## MoSTe (space group No. 12)
DFT-HSE06 results
remark: doubtful: it includes the strain energy of another functional's geometry
formation energy: -0.37 eV/atom

## Al2S2Se (space group No. 109)
DFT-PBEsol results
hole mass (harmonic mean over directions): 1.836 m_e
shear modulus (Hill average): 19.57 GPa
Young's modulus (Hill average): 47.94 GPa
elastic constant C11: 70.22 GPa
elastic constant C12: 10.19 GPa
elastic constant C13: 13.26 GPa

## CaAgGa3 (space group No. 119)
r2SCAN+SOC results
formation energy: -0.41 eV/atom

## D022 WNi3, external pressure of 5 GPa
DFT-PBEsol results
density of states within about 0.2 eV of the Fermi level: 0.662 states/eV per atom
mean Fermi velocity: 3.189 10⁵ m/s

## Ca4N2Se (space group Cmcm)
PET-OMat-S (machine-learned potential) results
remark: without LO-TO splitting
highest zone-center phonon frequency: 496 cm-1

## Cu2Pb3GeAs6 (space group No. 1)
DFT-PBEsol results
density of states within about 0.4 eV of the Fermi level: 0.251 states/eV per atom
highest zone-centre vibration of the computed cell: 248.4 cm⁻¹
energy of mixing from CuGe2As3 and CuPb2As3 in the Cc structure: 11.13 meV/atom

## MoRu2 (space group No. 187)
vdW-DF3-opt2 results
volume: 14.2 Å³/atom

## 2H-WTe2, under biaxial strain of +2.4% in the (0001) plane
DFT (LDA) results
energy relative to the unstrained cell: 13.80 meV/atom
mean in-plane stress, positive in tension: 3.707 GPa

## ScPt8 (space group No. 139)
DFT-PBEsol results
formation energy: -0.49 eV/atom

## NbSn2PtS8 (space group No. 10)
rVV10 results
remark: without LO-TO splitting
highest zone-center phonon frequency: 318 cm-1

## Mg3Cu2In (space group No. 123), under biaxial strain of +1.5% in the (001) plane
MS0 results
density of states within about 0.2 eV of the Fermi level: 0.293 states/eV per atom

## Ni3AgN (space group Pm-3m)
PET-OMat-S (machine-learned potential) results
lowest optical phonon at the zone centre (negative if imaginary): 132.1 cm⁻¹

## Hf2N2Se (space group No. 194)
DFT-PBEsol results
volume: 14.6 Å³/atom

## NbP2 (space group No. 12), under biaxial strain of -0.5% in the (001) plane
DFT-PBEsol results
volume: 15.5 Å³/atom

## GaAlN2 (space group No. 122)
GLLB-SC results
calculated band gap: 4.63 eV

## ScPt2Ga (space group No. 139)
DFT-HSE06 results
formation energy: -1.17 eV/atom

## TiCu2Ir (space group P4mm), on the lattice of TiCu2Al
DFT-HSE06 results
calculated band gap: 0.00 eV

## SiC (space group P42/mnm), -0.8% biaxial strain in the (001) plane
DFT-PBEsol results
volume: 10.6 Å³/atom
lab value: unstrained SiC (R3m): volume = 10.34 Å³/atom (diffraction)

## ZrNiSi (space group No. 186)
DFT-PBEsol results
remark: doubtful
phonon-limited resistivity at 300 K: 44.4 μΩ cm

## Si5Ge3Sn2 (space group No. 160), external pressure of 1 GPa
PET-OMat-S (machine-learned potential) results
lowest optical phonon at the zone centre (negative if imaginary): 37.16 cm⁻¹

## Ta3Nb4 (space group No. 139), under biaxial strain of -1.5% in the (110) plane
r2SCAN+D3(BJ) results
density of states within about 0.2 eV of the Fermi level: 1.383 states/eV per atom
energy relative to the unstrained cell: 6.316 meV/atom
mean in-plane stress, positive in tension: -3.696 GPa

## SnGeP2 (space group No. 122)
r2SCAN-L results
formation energy: 0.17 eV/atom

## beta-TaNO (space group No. 14), under biaxial strain of +2% in the (001) plane
DFT-r2SCAN results
remark: without LO-TO splitting
highest zone-center phonon frequency: 812 cm-1
lab value: unstrained TaNO (P21/c): highest zone-centre phonon = 835 cm⁻¹ (powder, Raman at ambient conditions)

## ZnGe4O9 (space group No. 5)
BLYP+D3(BJ) results
calculated band gap: 1.56 eV

## Cu2Au2SnPbO4 (space group No. 5)
DFT-PBEsol results
bulk modulus: 68 GPa

## Ta2NbCo6Ga3 (space group No. 71)
DFT-r2SCAN results
mean distance from Nb to its 8 nearest neighbours: 2.567 Å

## Ag2CdVTe4 (space group No. 121), -1.5% axial strain along [001] at fixed cross-section
PBEsol+DMFT results
largest lasting moment of a d shell in the paramagnet: 1.437 μB
largest instantaneous moment of a d shell: 2.245 μB
mass enhancement of the quasiparticles: 2.477

## HfZrMo2Si2 (space group I4mm)
DFT-PBEsol results
elastic constant C33: 343.1 GPa
elastic constant C44: 86.40 GPa
Poisson's ratio (Hill average): 0.386

## Cd5HgSe6 (space group No. 156)
DFT-r2SCAN results
remark: doubtful
lattice thermal conductivity along the c axis at 300 K: 1.502 W/(m K)

## TaSe4 (space group No. 124)
HLE17 results
remark: doubtful
density of states within about 0.2 eV of the Fermi level: 0.276 states/eV per atom

## cubic InN, +1.6% (001) biaxial strain, out-of-plane dimension fixed
DFT-r2SCAN results
remark: without LO-TO splitting
highest zone-center phonon frequency: 437 cm-1
lab value: InN (F-43m): highest zone-centre phonon = 457 cm⁻¹ (film, Raman scattering)

## AlPt2In (space group No. 63)
DFT (LDA) results
density of states within about 0.2 eV of the Fermi level: 0.265 states/eV per atom